Compound; Space group; measured; Method; Remark; Theoretical electronic band gap [eV]
tetragonal TiBaO3; -; band gap 3.2 eV; DD-r²SCANH with spin-orbit coupling; -; 3.86
Zn4SeS3; R3m; -; DFT-HSE06; -; 2.64
Li2SrBr4; Pnma; -; DFT-r2SCAN; -; 4.85
EuGdAlO4 (europium gadolinium aluminum oxide); I4mm; -; DFT-HSE06; -; 1.13
TlTeS; P21; -; r²SCAN+rVV10; -; 0.80
orthorhombic ScPrO3; -; band gap 4.74 eV; DD-RSH-CAM; 4f levels left out; 7.41
AuSb4Te7; P-3m1; -; HSE06+D3; -; 0.00
GaTa3O9 (gallium tantalum oxide); Pmc21; -; r²SCANh; -; 4.24
K2TeO3; P-3; -; DD-r²SCANH with spin-orbit coupling; -; 6.71
infinite-layer NiNdO2; -; -; DFT-r2SCAN; 4f levels left out; 0.00
ThAl2 intermetallic; Fd-3m; -; DFT-r2SCAN; -; 0.00
Hf2InP (hafnium indium phosphide); P63/mmc; -; r²SCAN+rVV10; -; 0.00